Simulation summary

Crystal & Space group & System & Method & Remark & Result & experiment \\
\hline
orthorhombic In$_{2}$ScYN$_{4}$ & Pmm2, No. 25 & - & r2SCAN & doubtful & hole effective mass (harmonic mean over directions) 0.662 m0 & - \\
Hf3S4Se2 & Cm & - & rVV10 & - & formation enthalpy -1.55 eV per atom & - \\
rhombohedral ZnRh$_{3}$Sr$_{2}$ & R$\bar{3}$m, No. 166 & - & r2SCAN & - & c-axis resistivity scaling figure of merit (ρ$_{0λ}$) 55.01 10⁻¹⁶ Ω m² & - \\
ScHfZn4 & P4/mmm & - & HSE06 & - & formation enthalpy -0.20 eV per atom & - \\
orthorhombic AlIrMoW & Pmmm, No. 47 & - & rev-vdW-DF2 & doubtful & mean Fermi speed 3.726 10⁵ m/s & - \\
tetragonal Sr$_{4}$SSe$_{3}$ & P4/mmm, No. 123 & - & PBEsol & - & bulk modulus K 47 GPa & - \\
arsenopyrite-type RuSbS & - & - & PBEsol & without LO-TO splitting & highest optical phonon frequency at Γ 425 cm⁻¹ & - \\
tetragonal Zn$_{4}$W$_{2}$Ti$_{5}$Sc & I4/mmm, No. 139 & - & r2SCAN & - & volume 16.2 Å³ per atom & - \\
monoclinic Ti$_{3}$Pb$_{2}$O$_{8}$ & C2/m, No. 12 & - & HSE06 & - & calculated direct band gap 3.091 eV & - \\
Nb4Au & C2/m & - & HSE06 & - & calculated bandgap energy 0.00 eV & - \\
tetragonal RhEuSi & P4/nmm, No. 129 & - & r2SCAN & - & elastic constant C$_{13}$ 37.45 GPa; elastic constant C$_{33}$ 47.95 GPa; elastic constant C$_{44}$ 42.43 GPa; largest local spin magnetic moment μ$_{spin}$ 6.970 μ_B; ν$_{VRH}$ 0.200; longitudinal wave velocity of the polycrystalline aggregate 3.965 km s⁻¹ & - \\
tetragonal SnMg$_{2}$SiN$_{4}$ & I$\bar{4}$2m, No. 121 & - & r2SCAN & - & static dielectric constant ε$_{0}$ 8.9 & - \\
Ca2SiO4 & Fddd & - & r2SCAN & - & formation enthalpy -3.31 eV per atom & Ca2SiO4 (β, P21/c): formation enthalpy -2307.5 kJ/mol \\
monoclinic AgLi$_{3}$SrBa$_{3}$As$_{4}$ & Cm, No. 8 & - & PBEsol & - & bulk modulus K 43 GPa & - \\
trigonal BeS & P$\bar{3}$m1, No. 164 & - & r2SCAN+D3(BJ) & without LO-TO splitting & highest optical phonon frequency at Γ 593 cm⁻¹ & - \\
monoclinic NiFeCo$_{2}$Zr$_{2}$ & C2/m, No. 12 & - & HSE06 & - & DOS within ~0.2 eV of E$_{F}$ 0.529 states/eV per atom; spin polarization P close to the Fermi level 7.50 %; largest local spin magnetic moment μ$_{spin}$ 3.218 μ_B & - \\
hexagonal Ga$_{2}$Al$_{4}$Ca$_{3}$ & P$\bar{6}$2m, No. 189 & - & MACE-MPA-0 (machine-learned potential) & - & lowest ω$_{opt}$(Γ) (< 0 if imaginary) 113.2 cm⁻¹ & - \\
trigonal Al$_{3}$ScN$_{4}$ & P3m1, No. 156 & -0.5% biaxial strain in the (0001) plane & r2SCAN+rVV10 & - & volume 11.3 Å³ per atom & - \\
tetragonal Bi$_{2}$SnMg & I$\bar{4}$2d, No. 122 & - & PET-OMAD-S (machine-learned potential) & - & lowest ω$_{opt}$(Γ) (< 0 if imaginary) 24.04 cm⁻¹ & - \\
Be2SnGeAs4 & I-4 & -1% biaxial strain in the (001) plane & PET-OMat-S (machine-learned potential) & - & lowest ω$_{opt}$(Γ) (< 0 if imaginary) 85.06 cm⁻¹ & - \\
trigonal CaBaSi$_{4}$ & P$\bar{3}$m1, No. 164 & - & PET-OMat-S (machine-learned potential) & - & elastic constant C$_{44}$ 45.03 GPa; ν$_{VRH}$ 0.238; longitudinal wave velocity of the polycrystalline aggregate 5.350 km s⁻¹; polycrystalline shear wave velocity 3.138 km s⁻¹; θ$_{D}$ from elastic constants 361.7 K & - \\
tetragonal In$_{2}$Y$_{4}$O & I4/mmm, No. 139 & - & HSE12 & doubtful: the average over energy may be far from the value at the Fermi level itself, and can even change the other way & DOS within ~0.2 eV of E$_{F}$ 0.128 states/eV per atom & - \\
KLi2Bi & Pmmn & - & r2SCAN & - & volume 28.8 Å³ per atom & - \\
orthorhombic Nb$_{3}$Ti & Immm, No. 71 & - & r2SCAN & without LO-TO splitting & highest optical phonon frequency at Γ 219 cm⁻¹ & - \\
rhombohedral Cd$_{4}$BeSeTe$_{4}$ & R3m, No. 160 & - & PET-OMAD-S+D3(BJ) (machine-learned potential) & - & volume 29.4 Å³ per atom & - \\
RaS2 & C2/c & - & r2SCAN & doubtful & hole effective mass (harmonic mean over directions) 1.723 m0 & - \\
hexagonal SiO$_{2}$ & P6$_{3}$22, No. 182 & +0.8% uniaxial strain along [0001] & PET-OMAD-S (machine-learned potential) & - & volume 16.0 Å³ per atom & unstrained SiO2 (P3221): volume 12.58 Å³/atom (298 K, diffraction) \\
orthorhombic Ga$_{2}$Ru & Fddd, No. 70 & +2.25% biaxial strain in the (001) plane & SCAN+rVV10 & - & volume 14.1 Å³ per atom & - \\
hexagonal LuCaNaH$_{6}$ & P$\bar{6}$, No. 174 & - & r2SCANh & - & calculated direct band gap 4.786 eV & - \\
β-Sn & I4$_{1}$/amd, No. 141 & -1% uniaxial strain along [001] & PBEsol & without LO-TO splitting & highest optical phonon frequency at Γ 131 cm⁻¹ & unstrained Sn (beta-Sn, body-centred tetragonal, I41/amd): highest zone-centre phonon 125.1 cm⁻¹ (300 K, Raman scattering) \\
orthorhombic perovskite YLaO$_{3}$ & - & - & r2SCAN+D3(BJ)-ATM & without LO-TO splitting & highest optical phonon frequency at Γ 612 cm⁻¹ & - \\
Mg2ZrZn6 & P6/mmm & - & PBEsol & - & ρ(300 K) 23.7 uOhm cm & - \\